LaCuOSe (P4/nmm): theory against experiment

Lattice constant a. Calculations give 4.075 Å with DFT-PBE, 3.979 Å with DFT (LDA), 4.115 Å with RPBE, 4.018 Å with AM05, 4.058 Å with DFT-HSE06, 4.057 Å with r2SCANh, 4.042 Å with SCAN, 4.005 Å with HSE06+D3, 4.043 Å with r2SCAN+rVV10, 4.021 Å with revPBE+D3, 4.058 Å with PBE0, 4.02 Å with HSEsol, 4.055 Å with DFT-r2SCAN and 4.017 Å with DFT-PBEsol. In the lab it is 4.067 Å (powder, X-ray diffraction) and 4.066 Å.

Band gap. Calculations give 1.44 eV with DFT-PBEsol, 3.41 eV with PBE0, on the r2SCAN structure, 3.68 eV with r2SCAN0, on the r2SCAN structure, 1.78 eV with MS0, 1.76 eV with vdW-DF-C09, 3.22 eV with PBE0, 1.49 eV with DFT-PBE, 3.22 eV with DD-RSH-CAM+SOC, 2.49 eV with GW (G0W0@PBE), 2.72 eV with DFT-HSE06, 1.92 eV with PBEsol+U, 2.74 eV with GW (G0W0@HSE06), 1.40 eV with DFT (LDA) and 1.84 eV with DFT-r2SCAN. Measurements give 2.8 eV (ZrCuSiAs type) and 2.82 eV (tetragonal, direct).

Volume. Calculations give 18.14 Å³/atom with DFT-r2SCAN, 18.23 Å³/atom with DFT-HSE06, 17.84 Å³/atom with optB86b-vdW, 17.43 Å³/atom with DFT-PBEsol, 20.15 Å³/atom with vdW-DF2, 19.63 Å³/atom with BLYP, 18.36 Å³/atom with SevenNet-0 (machine-learned potential), 17.61 Å³/atom with AM05, 18.37 Å³/atom with DFT-PBE, 16.9 Å³/atom with DFT (LDA), 17.58 Å³/atom with MACE-MPA-0+D3(BJ) (machine-learned potential), 18.22 Å³/atom with PBE0, 17.68 Å³/atom with revTPSS and 18.17 Å³/atom with r2SCAN0. Measurements give 18.19 Å³/atom (diffraction).

Lattice constant c. Calculations give 8.855 Å with DFT-HSE06, 8.642 Å with DFT-PBEsol, 8.646 Å with PBE+D3, 8.85 Å with PBE0, 8.852 Å with DFT-PBE, 8.73 Å with r2SCAN+D3, 8.536 Å with DFT (LDA), 8.842 Å with r2SCAN0, 9.218 Å with vdW-DF2, 9.153 Å with BLYP, 8.814 Å with DFT-r2SCAN, 8.696 Å with optB86b-vdW, 8.623 Å with vdW-DF-cx and 8.575 Å with revPBE+D3. Experiment gives 8.801 Å, 8.797 Å (powder, X-ray diffraction) and 8.812 Å.